## Zn$_2$PbO$_4$ (zinc lead oxide) (Fd$\bar{3}$m, no. 227)
r²SCAN results
frequency of the lowest Γ-point optical mode (negative values denote imaginary frequencies): 100.9 1/cm

## Cd$_2$OSe (P3m1, no. 156), at 1 gigapascals
r²SCAN results
cell length a: 3.903 Å
lattice constant c: 6.546 Å
crystal density: 6.149 g/cc
⟨d$_{NN}$⟩: 2.303 Å
mean bond length between the Se site and its 4 nearest neighbours: 2.585 Å

## intermetallic Pd$_2$Zn$_3$ (P$\bar{3}$m1, no. 164)
optB88-vdW results
cell volume per atom: 17 Å3/atom

## MgCa$_2$NSb (P4/mmm, no. 123)
r²SCAN results
cell volume per atom: 21 Å3/atom

## PbBi2HfO6 (R3)
MACE-MPA-0 (machine-learned potential) results
frequency of the lowest Γ-point optical mode (negative values denote imaginary frequencies): 59.41 1/cm

## MnGeF$_6$ (P$\bar{1}$, no. 2)
r²SCAN results
computed bandgap: 3.3 eV

## V$_3$TiC$_2$P$_2$ (P3m1, no. 156)
GGA-PBEsol results
remark: without LO-TO splitting
highest optical phonon frequency at Γ: 664 1/cm

## Br2 Ca3 I1 Sb1 (No. 123)
HSE06 results
C13: 10.99 GPa
C33: 75.17 GPa
C44: 15.05 GPa
Poisson's ratio from the Hill-averaged bulk and shear moduli: 0.235
longitudinal wave velocity of the polycrystalline aggregate: 3.936 km s⁻¹
aggregate shear-wave velocity V$_S$: 2.316 km s⁻¹

## LaFeGe$_3$ (lanthanum iron germanide) (I4mm, no. 107)
MS0 results
cell volume per atom: 18 Å3/atom
lab value: volume = 19.01 Å³/atom (295 K, diffraction)

## ScPd4ZnGa2 (P4/mmm)
OFR2 results
cell volume per atom: 15 Å3/atom

## intermetallic Pd$_2$Cd$_5$Au (Cmmm, no. 65)
GGA-PBEsol results
near-Fermi-level density of states (DOS, window half-width ≈ 0.2 eV): 0.331 states/eV per atom

## ordered BaZr$_{0.5}$Ti$_{0.5}$O$_3$ (Fm$\bar{3}$m, no. 225)
HSE06 results
computed bandgap: 3.9 eV
lab value: BaZr0.5Ti0.5O3 (alloy, Pm-3m): band gap = 3.3 eV (diffuse reflectance)

## ZrTi3C2S2 (P3m1)
HSE06 results
heat of formation: -1.4 eV per atom

## TaWRe2P4 (Fmm2)
r²SCAN results
cell volume per atom: 14 Å3/atom

## MgSc2Hf (P4/mmm)
HSE06 results
Debye temperature Θ$_D$ from the average sound velocity: 323.0 K

## W$_8$Al$_3$B (tungsten aluminum boride) (P422, no. 89)
PET-OMat-S (machine-learned potential) results
heat of formation: 0.1 eV per atom

## Mo2TiSi3 (Amm2)
SevenNet-l3i5 (machine-learned potential) results
heat of formation: -0.5 eV per atom

## ordered Sn$_{2.5}$Si$_{0.5}$N$_4$ (Pm, no. 6)
r²SCAN results
crystal density: 5.700 g/cc
⟨d$_{NN}$⟩: 1.947 Å
cell length a: 8.483 Å
cell length b: 3.338 Å
lattice constant c: 8.631 Å
∠(a, c) of the conventional cell: 119.0 °

## intermetallic MnCu$_8$ (I4/mmm, no. 139)
GGA-PBEsol results
remark: not the ground state
cell volume per atom: 12 Å3/atom

## intermetallic ScHfZr$_3$ (Cm, no. 8), +0.8% biaxial strain parallel to (001)
vdW-DF2 results
cell volume per atom: 24 Å3/atom

## ordered GaAs$_{0.8}$Sb$_{0.2}$ (Cm, no. 8)
r²SCAN results
heat of formation: -0.4 eV per atom

## T-NbYO$_4$, +2.4% biaxial strain parallel to (001)
r²SCAN results
remark: without LO-TO splitting
highest optical phonon frequency at Γ: 784 1/cm
lab value: unstrained NbYO4 (M fergusonite (monoclinic), C2/c): highest zone-centre phonon = 832 cm⁻¹ (Raman-active modes only, Raman spectroscopy)

## CdPb$_4$S$_3$Se$_2$ (I4mm, no. 107), in the Pb$_4$MgS$_3$Se$_2$ lattice
optB88-vdW results
computed minimum vertical band gap: 0.686 eV

## ScAgSe$_2$ (scandium silver selenide) (P2/m, no. 10)
TASK results
m$_e$*: 0.80 mₑ